| crystal | symmetry | system | functional | atomic volume [Å3/atom] | lab value |
|---|---|---|---|---|---|
| ordered Cd<sub>0.5</sub>Zn<sub>0.5</sub>Se | #38 | - | SevenNet-0 (machine-learned potential) | 23.3 | - |
| In1 Pd2 Sr1 | #59 | - | SevenNet-l3i5 (machine-learned potential) | 24.0 | - |
| Y4C3 | I-43d | at 1.5 GPa | DFT-PBEsol | 16.5 | - |
| CuNiAl12 | R-3 | -1% uniaxial strain along [11-20] | EAM (force field) | 15.9 | - |
| Pb1 Sn2 Ti3 Zr3 | #189 | - | PET-OMat-S (machine-learned potential) | 21.4 | - |
| B2 CoFe | #221 | - | PET-OMat-S (machine-learned potential) | 11.5 | volume = 11.66 Å³/atom (diffraction) |
| Cu5 Ta4 | #139 | - | PET-OMat-S (machine-learned potential) | 15.0 | - |
| Li1 Ni4 Sc1 | #216 | - | SevenNet-l3i5 (machine-learned potential) | 12.9 | - |